Simulation summary

Compound	Symmetry	System	Method	Remark	Computed max. energy gap near EF [eV]	Computed energy of the lowest unoccupied state relative to the highest occupied state [eV]	experiment
Pb2SnSTe2	P3m1	Se substituting for Te (next to 6 Pb), 1 in 8	r2SCAN	doubtful: the cells may differ in a second way, such as a distortion that only some of them made, so their differences needn't come from the stated change	0.389	0.389	-
tetragonal Al₄PAsSb₂	I4̄	-	LDA	-	1.103	1.103	-
trigonal GaAl₂BP₄	P3m1	-	HSE06	-	1.579	1.579	-
YAB (YAl3B4O12)	R32	Ga substituting for B (site 1 of 2), 1 in 8	HSE06	-	6.772	6.772	undoped YAl3B4O12 (R32): optical gap = 7.5 eV (ultraviolet transmission cutoff)